Q: What does SevenNet-l3i5 (machine-learned potential) give for hexagonal perovskite caesium magnesium chloride ((0001) in-plane biaxial strain of -3.6%)?
A: The strain energy per atom is 9.256 meV per atom and the ⟨σ∥⟩ (tension positive) is -1.517 GPa.

Task: estimate the PBE result for trigonal MgCdZn₂O₄ (space group P3m1).
Answer: mean atomic volume 13 Å3/atom

Q: What does PBE give for tetragonal GaScN₂ (space group P4̄m2)?
A: The E_form is -1.1 eV per atom.

Task: estimate the PET-OMat-S (machine-learned potential) result for hexagonal GaYN₂ (space group P6̄m2).
Answer: elastic stiffness c44 85.63 GPa

Task: estimate the MACE-MPA-0 (machine-learned potential) result for tetragonal In₂ClI (space group P4/mmm).
Answer: E_form -0.7 eV per atom

Q: What does MACE-MPA-0 (machine-learned potential) give for cubic NbRu (space group Pm3̄m) (using the HfRu cell parameters) (remark: without LO-TO splitting)?
A: The top zone-centre optical mode is 42 cm-1.

Task: estimate the LAK result for cubic Cs₂AgAuCl₆ (space group Fm3̄m).
Answer: D(E) averaged from about 0.2 eV below to about 0.2 eV above EF 0.233 states/eV per atom

Task: estimate the r2SCAN result for monoclinic InGa₃Al₂P₆ (space group Pm) (+0.5% [010] uniaxial strain).
Answer: hole effective mass mh* harmonically averaged over directions 0.408 m_e

Q: What does LDA give for cubic HfCo₂ (space group Fd3̄m) (under 9 GPa)?
A: The lowest optical-branch frequency at the BZ center (negative for an imaginary mode) is 109.6 cm-1.

Task: estimate the PBEsol result for orthorhombic Sc₃Co₂Ge₃ (space group Cmcm) ((001) in-plane biaxial strain of -2%).
Answer: D(E) averaged from about 0.4 eV below to about 0.4 eV above EF 0.641 states/eV per atom, strain energy per atom 9.317 meV per atom and ⟨σ∥⟩ (tension positive) -4.533 GPa

Task: estimate the PBEsol result for rhombohedral Al₂PAs (space group R3m).
Answer: static dielectric constant ε0 11

Q: What does r2SCAN give for rock-salt AgBr (space group Fm-3m)?
A: The mean atomic volume is 24 Å3/atom.
As measured, it has a volume of 24.07 Å³/atom (diffraction).

Task: estimate the PET-OMat-S (machine-learned potential) result for orthorhombic strontium tin oxide (space group Imma) (+0.8% [100] uniaxial strain).
Answer: strain energy per atom 0.563 meV per atom and uniaxial tensile stress (negative in compression) 1.633 GPa

Q: What does MACE-MPA-0 (machine-learned potential) give for rhombohedral Li₂ScTaCo₄ (space group R3̄m)?
A: The mean atomic volume is 13 Å3/atom.

Q: What does revPBE give for NiV2S4 (space group C2/m)?
A: The D(E) averaged from about 0.2 eV below to about 0.2 eV above EF is 0.838 states/eV per atom.

Task: estimate the HSE06 result for HfWTi2O8 (space group Cmmm).
Answer: net spin moment 0.2 Bohr magnetons per atom

Task: estimate the RPBE result for V2SSe2 (space group P-3m1).
Answer: D(E) averaged from about 0.2 eV below to about 0.2 eV above EF 0.658 states/eV per atom, spin polarisation near the Fermi level 99.83 % and max. atomic spin moment ms 1.843 μ_B

Task: estimate the LDA result for SiGe (space group R-3m) (+3% biaxial strain in the (10-10) plane).
Answer: strain energy per atom 20.84 meV per atom and ⟨σ∥⟩ (tension positive) 5.064 GPa

Task: estimate the LDA result for orthorhombic Nb₄Zn₃Ga₆Si₃ (space group Pmm2) (remark: doubtful: it includes the strain energy of another functional's geometry).
Answer: E_form -0.3 eV per atom

Q: What does PET-MAD-S 1.6 (machine-learned potential) give for rhombohedral HgSnBi₂ (space group R3m)?
A: The lowest optical-branch frequency at the BZ center (negative for an imaginary mode) is 21.11 cm-1.

Task: estimate the PBE result for normal spinel Mg2TiO4 (space group Fd-3m) (remark: without LO-TO splitting).
Answer: top zone-centre optical mode 748 cm-1
Measurements on Mg2TiO4 (alloy, Fd-3m) find a highest zone-centre phonon of 728 cm⁻¹ (Raman spectroscopy).

Task: estimate the MS2 result for monoclinic ZrTiSn₂S₈ (space group C2/m) (remark: doubtful: it includes the strain energy of another functional's geometry).
Answer: E_form -1.0 eV per atom

Task: estimate the PET-OMat-S (machine-learned potential) result for orthorhombic In₄PAs₃ (space group Pmm2) ((001) in-plane biaxial strain of +3.6%).
Answer: mean atomic volume 30 Å3/atom

Q: What does HSE06 give for a 2D form of GeBi₂S₂Te₂ (uniaxially strained in-plane by +3.2%, normal to a shortest lattice vector) (remark: doubtful)?
A: The VBM depth below vacuum is 5.9 eV.